We ran HSE06+SOC on conduction electrons in orthorhombic Ba5 Nb2 O10 (space group Cmc21) and found that its peak τ-scaled power factor σS²/τ at 300 K is 4.2 ×10¹⁰ W/(m K² s), its peak τ-scaled power factor σS²/τ at 600 K is 11 ×10¹⁰ W/(m K² s) and its peak τ-scaled power factor σS²/τ at 900 K is 16 ×10¹⁰ W/(m K² s).
When tetragonal Cr2 Ru1 V3 (space group P4/mmm) is calculated with DFT-r2SCAN, the spin-wave stiffness is 5220 meV Å² and the A_exch is 16 pJ/m.
We ran r2SCAN with HSE06 band edges on W_Ta in trigonal Ba1 O6 Ta2 (space group P-31m) and found that its emission bandwidth at 300 K for hole capture by a center of charge 0 is 0.70 eV.
When cubic C1 N3 Ta4 (space group Pm-3m) is calculated with DFT-r2SCAN, the a* is -3.
We ran DFT-r2SCAN on hexagonal H3 O9 P3 Sc2 (space group P63/m) (at T = 300 K) and found that its 50% quantile of the κ_L-weighted phonon frequency distribution for a 100 nm grain size is 50 cm⁻¹ and its 90% quantile of the κ_L-weighted phonon frequency distribution for a 100 nm grain size is 207 cm⁻¹.
We ran r2SCAN+rVV10 on Y3InSe (space group Pnma) and found that its EFG tensor eigenvalue V_zz for In is 12.7 ×10²¹ V/m², its quadrupole asymmetry parameter for indium is 0.40, its In quadrupolar coupling magnitude is 238 MHz, its highest In NQR frequency is 39.1 MHz, its EFG tensor eigenvalue V_zz for Se is -1.30 ×10²¹ V/m² and its quadrupole asymmetry parameter for selenium is 0.84.
Experimentally, GeTe (R3m) has a shear modulus of 20 GPa (resonant ultrasound spectroscopy at room temperature), a Young's modulus of 50.9 GPa (resonant ultrasound spectroscopy at room temperature) and a Poisson's ratio of 0.27 (resonant ultrasound spectroscopy at room temperature). We ran r2SCAN+rVV10 on alpha-GeTe (space group R3m) and found that its effective isotropic shear modulus μ is 28.6 GPa, its aggregate Young's modulus is 68.2 GPa, its isotropic transverse contraction ratio is 0.193, its elastic constant C11 is 101 GPa, its elastic constant C12 is 19.3 GPa and its elastic constant C13 is 20.7 GPa.
We ran r2SCAN+rVV10 shifted to the HSE06 gap on orthorhombic Br2 Hf1 N2 Ti1 (space group Pmm2) and found that its coefficient of direct absorption for 589 nm light is 4.1 per μm.
When Au2HfTe3 (space group C2/m) is calculated with HSE06+SOC, the intrinsic thermopower along the most conductive direction at 900 K is -56 μV K⁻¹ and the intrinsic S at T = 900 K along the principal axis with the second-largest σ is -23 μV K⁻¹.
We ran r2SCAN+SOC on WMoS4 (space group P-3m1) (remark: The undoped crystal's own electrons and holes change the coefficient by 10 μV/K or more up to 10¹⁸ per cm³ at 900 K, and the second set's often at heavier doping and lower temperature too. Those values hang on the gap, and on giving electrons and holes the same relaxation time. r2SCAN usually makes a gap too narrow. HSE06 gives these bands a gap of 1.33 eV) and found that its undoped conductivity σ along lattice vector c divided by scattering time τ at 600 K is 0.00010 ×10¹⁸ per Ω m s and its undoped conductivity σ along lattice vector c divided by scattering time τ at 900 K is 0.0048 ×10¹⁸ per Ω m s.
When Al_Hf in rutile HfO2 (space group P42/mnm) (at the allowed chemical potentials that minimize its formation energy) is calculated with r2SCAN with HSE06 band edges, the formation energy for E_F in the middle of the band gap is 0.50 eV.
When V_Sn in rutile SnO2 (space group P42/mnm) (at the allowed chemical potentials that minimize its formation energy) is calculated with r2SCAN with HSE06 band edges, the formation energy at the VBM for charge state +4 is 5.74 eV.
When SrInIrO6 (space group P-31c) is calculated with DFT-HSE06, the largest magnitude of the magnetisation integrated over one Ir-centred atomic sphere is 0.76 μB.
We ran HSE06+SOC on conduction electrons in monoclinic In1 Se3 Te1 (space group P21/m) and found that its peak τ-scaled power factor σS²/τ at 300 K is 0.28 ×10¹⁰ W/(m K² s) and its peak τ-scaled power factor σS²/τ at 600 K is 0.28 ×10¹⁰ W/(m K² s).
When orthorhombic In2 Pd3 Sb1 (space group Cmcm) is calculated with DFT-r2SCAN, the daylight transmittance of a 10 nm film is 31 %.
When orthorhombic Ca6 Mg1 Rh2 (space group Immm) is calculated with DFT-r2SCAN, the volume is 29.4 Å³/atom.
When monoclinic Ge2 Ir1 La8 (space group C2/m) is calculated with DFT-r2SCAN, the EFG tensor eigenvalue V_zz for Ir is 10.5 ×10²¹ V/m², the quadrupole asymmetry parameter for iridium is 0.96, the Ir quadrupolar coupling magnitude is 207 MHz and the highest Ir NQR frequency is 118 MHz.
We ran r2SCAN+rVV10 on tetragonal Ag1 Cd1 Cu1 Se4 Sn1 (space group I-4) and found that its rms thermal displacement of Ag atoms parallel to c at 298 K is 0.170 Å, its Ag RMS displacement ⊥ c at 298 K is 0.195 Å, its rms thermal displacement of Cu atoms parallel to c at 298 K is 0.156 Å, its Cu RMS displacement ⊥ c at 298 K is 0.156 Å, its rms thermal displacement of Cd atoms parallel to c at 298 K is 0.138 Å and its Cd RMS displacement ⊥ c at 298 K is 0.157 Å.
We ran DFT-r2SCAN on Sr5Ge2Bi (space group I4/mcm) and found that its 4s orbital population per Ge atom (occupied states) is 1.7, its Ge 4s-band center vs. VBM (occupied states) is -7.80 eV, its 4p orbital population per Ge atom (occupied states) is 4.0, its Ge 4p-band center vs. VBM (occupied states) is -1.52 eV, its 6s orbital population per Bi atom (occupied states) is 1.8 and its Bi 6s-band center vs. VBM (occupied states) is -10.69 eV.
When BaNiAuSn2 (space group P4/nmm) is calculated with DFT-r2SCAN, the EFG tensor eigenvalue V_zz for Au is -3.50 ×10²¹ V/m², the quadrupole asymmetry parameter for gold is 0.00, the Au quadrupolar coupling magnitude is 46.3 MHz and the highest Au NQR frequency is 23.2 MHz.
We ran DFT-r2SCAN on orthorhombic Cu2 Ge1 Se4 Sr1 (space group Ama2) and found that its root-mean-square displacement of Sr along one axis at 0 K is 0.048 Å, its root-mean-square displacement of Cu along one axis at 0 K is 0.053 Å, its root-mean-square displacement of Ge along one axis at 0 K is 0.041 Å and its root-mean-square displacement of Se along one axis at 0 K is 0.044 Å.
We ran r2SCAN with HSE06 band edges on a Sm-on-Mg substitution in magnesium orthosilicate (space group P-3m1) (site 1a at 0 0 0, in the growth that favours it most) (remark: further charges may be stable) and found that its formation energy at the VBM for charge state +1 is -4.38 eV and its formation energy at the VBM for charge state 0 is 1.37 eV.
When EuGe2I6 (space group C2/m) is calculated with r2SCAN+U, the Curie-Weiss temperature θ_CW is 5.2 K.
We ran GW (G0W0@r2SCAN) on orthorhombic Ba1 Ni1 O2 (space group Cmcm) and found that its calculated minimum direct energy gap is 1.99 eV, its QP weight at the VBM is 0.67, its quasiparticle weight at the conduction band minimum is 0.69, its calculated band gap with SOC is 1.99 eV and its calculated SOC-corrected minimum direct gap is 1.99 eV.
We ran DFT-r2SCAN on the Mössbauer signal from 197Au nuclei in hexagonal Au2 Ca1 Ga2 Zr1 (space group P-6m2) and found that its Au quadrupole splitting is 4.18 mm/s, its EFG tensor eigenvalue V_zz for Au is 39.4 ×10²¹ V/m² and its quadrupole asymmetry parameter for gold is 0.00.
We ran HSE06+SOC on cubic antiperovskite PdCu3N and found that its undoped Seebeck coefficient at 300 K in the density-of-states scattering model is 5 μV K⁻¹, its undoped Seebeck coefficient at 600 K in the density-of-states scattering model is -11 μV K⁻¹ and its undoped Seebeck coefficient at 900 K in the density-of-states scattering model is -21 μV K⁻¹.
When cubic Al1 Pt1 V6 (space group Pm-3) is calculated with DFT-r2SCAN, the single-crystal elastic constant C12 is 78.5 GPa.
When monoclinic Au1 Pd1 Sr2 (space group P21/m) is calculated with DFT-r2SCAN, the Au quadrupolar coupling magnitude is 241 MHz and the highest Au NQR frequency is 125 MHz.
When conduction electrons in 4H-Ge is calculated with HSE06+SOC, the thermoelectric power (TEP) at 600 K with doping of 1e+18 per cubic centimetre is -460 μV K⁻¹, the thermoelectric power (TEP) at 600 K with doping of 1e+19 per cubic centimetre is -286 μV K⁻¹, the thermoelectric power (TEP) at 600 K with doping of 1e+20 per cubic centimetre is -182 μV K⁻¹ and the thermoelectric power (TEP) at 600 K with doping of 1e+21 per cubic centimetre is -74 μV K⁻¹.
When Ti2Mn (space group I4/mmm) is calculated with r2SCAN+SOC, the magneto-crystalline anisotropy energy density K_MCA is -0.089 MJ/m³ and the E_MCA is -0.0082 meV per magnetic atom.
When V_Nb in monoclinic N3 Nb1 Sr2 (space group C2/c) is calculated with r2SCAN with HSE06 band edges (remark: further charges may be stable), the (-/3-) CTL above the VBM is 2.75 eV, the (-/3-) CTL below the CBM is 0.61 eV, the (3-/5-) CTL above the VBM is 3.01 eV and the (3-/5-) CTL below the CBM is 0.35 eV.
When KZn4(BO3)3 (space group P2/c) (at 300 K) is calculated with DFT-r2SCAN, the phonon thermal diffusivity D_ph is 0.46 mm²/s and the heat-capacity-weighted anharmonic phonon linewidth as a percentage of frequency is 4.8.